DFT results

[DFT-LDA] beta-tridymite SiO₂: calculated band gap = 5.31 eV; vs measured: SiO2 (amorphous): band gap 8.9 eV (approximate)
[HISS] Zn₃Pt, (100)-oriented film, t ≈ 8 Å, outermost Pt atoms replaced with Pd: calculated band gap = 0.00 eV
[r2SCAN meta-GGA] Ge3C2 (Imm2), (110) surface, 11.4 Å film: calculated band gap = 0.29 eV
[HSE03] Co2Pt2NiAl (P4mm), (110) surface, 3.8 Å film: calculated band gap = 0.00 eV
[SG4] PbSnSi₄CGe₅ (R3, No. 146): calculated band gap = 0.00 eV
[rVV10] TiS₂ (C2/m, No. 12), ultrathin sheet, 1L (remark: doubtful: the gap is so narrow that the bands may be crossed or inverted): calculated band gap = 0.11 eV; vs measured: TiS2 (P-3m1): band gap 1.0 eV (film, 1 layer, ARPES)
[DFT (PBEsol)] SnSi3 (Pmmn), (100) surface, 12.1 Å film, hydrogen-capped: calculated band gap = 0.97 eV
[DFT-LDA] NiPt₂W (I4/mmm, No. 139), (100) facet, 9.5-Å-thick slab: calculated band gap = 0.00 eV
[HSE06 hybrid DFT] Rh₃Cr, (100)-oriented film, t ≈ 8 Å, outermost Cr atoms replaced with Pt: calculated band gap = 0.00 eV
[DFT (PBEsol)] NiPtFe₄, (110)-oriented film, about 8 Å thick, orientation given in the ordered crystal's axes, with ruthenium in place of the outermost iron: calculated band gap = 0.00 eV
[HSE06 hybrid DFT] Ti2WB2, (100) film, about 9 Å thick (on the ordered crystal's own axes), with Sc for the outermost Ti: calculated band gap = 0.00 eV
[vdW-DF3-opt2] Au₂Pt₃, (0001)-oriented film, ~12 Å thick ({111} of the parent cubic lattice): calculated band gap = 0.00 eV
[HSE12] Cr3NAs (I4/mcm): calculated band gap = 0.00 eV
[HSE12s] TiLiRb₂Cl₆ (P3̄m1, No. 164) (remark: doubtful: the cells may differ in a second way, such as a distortion that only some of them made, so their differences needn't come from the stated change): calculated band gap = 3.34 eV
[DSH] Al8As3PSb4 (C2): calculated band gap = 1.86 eV
[HSE06 hybrid DFT] Cr₂FeSe₄ (C2/m, No. 12): calculated band gap = 0.75 eV
[optB88-vdW] PtNiV₃ (Cmcm, No. 63): calculated band gap = 0.00 eV
[rVV10] TaSnS4 (C2/m): calculated band gap = 0.00 eV
[HISS] Y₂Cu₂GeSn (P3m1, No. 156), (112̄0) facet, 8.7-Å-thick slab: calculated band gap = 0.00 eV
[HSE06 hybrid DFT] Ir₂Ti₂Y (I4/mmm, No. 139), (100) facet, 8.4-Å-thick slab: calculated band gap = 0.00 eV
[r2SCAN meta-GGA] ZrHfLiN₃ (C2/m, No. 12): calculated band gap = 2.21 eV
[HSE06 hybrid DFT] LaBiO4, (001) film, about 10 Å thick (on the ordered crystal's own axes), with Se for the outermost O: calculated band gap = 0.94 eV
[r2SCAN meta-GGA] WTa₂ (P3̄m1, No. 164), (101̄1) facet, 9.2-Å-thick slab: calculated band gap = 0.00 eV
[DFT (PBEsol)] Cu₃LaP₂ (C2/m, No. 12), (100) facet, 19.8-Å-thick slab: calculated band gap = 0.00 eV